Simulation summary

According to DFT-PBE, Al2GaP3 in Cm has a total-energy difference E − E(ordered Imm2) of -0.195 meV atom⁻¹.

According to DFT-PBE, C in Fd-3m (-1.5% biaxial strain in the (111) plane) has a volume of 5.5 Å3/atom. Measurements on unstrained C (Fd-3m) find a volume of 5.67 Å³/atom (303 K, diffraction).

According to HSE06@PBE, Hg2ZnS3 in C2 has a calculated lowest direct bandgap of 2.500 eV.

At the DFT (LDA) level, NbMo3S7Se in Pm (+3% (001) biaxial strain) shows a near-Fermi-level density of states (DOS, window half-width ≈ 0.4 eV) of 0.291 states/eV per atom.